Simulation summary

LiAlSe2 (Pna2_1) by HSEsol => theoretical minimum direct band gap 4.056 eV; vs lab value: band gap = 3.6 eV (powder, optical band gap)
NaInP (P-1) by SevenNet-l3i5 (machine-learned potential) => cell volume per atom 26.0 A^3/atom
Cd3ZnS4 (Pm), neutral S interstitial, 32 atoms per supercell by HSE06 hybrid DFT => theoretical largest energy gap near the Fermi level 1.712 eV, theoretical HOMO-LUMO gap 1.712 eV
MgZnO2 (Cmmm), N on the O site (site 3 of 4), 1/12 substitution by SevenNet-0 (machine-learned potential) => substitution energy E_sub 4.33 eV
RbKAuAs (Ama2), (110) surface plane, 7.3-Å-thick slab by r2SCAN meta-GGA => workfunction 2.45 eV
Y3PtGa3 (P-1), Zn on the Ga site (next to 1 Ga and 3 Pt), 1/12 substitution by optB88-vdW (remark: doubtful: it includes the strain energy of another functional's geometry) => substitution energy E_sub 0.48 eV
ZnSn4 (Ccce), (110) surface plane, 11.3-Å-thick slab by WC => workfunction 4.08 eV
Sr2MgZn (P4/mmm) by HISS => elastic constant C33 27.31 GPa, elastic constant C44 21.67 GPa, νH 0.234
Zr7SnNb2C4N6 (Cm), distant pair by HSE06 hybrid DFT => electronic DOS in a window of about ±0.4 eV centered on the Fermi energy 0.231 states/eV per atom
Zn2GaPN4 (Pmn21) by r2SCAN meta-GGA => compression modulus 198 GPa
Hf3Zr2Ge3 (P63/mcm), Ga substituting for Ge, 1 in 12 by r2SCAN meta-GGA => substitution energy E_sub 0.50 eV
SnGe (Pmma), (001) surface, 12.3 Å film, hydrogen-capped by DFT-LDA => IP 4.56 eV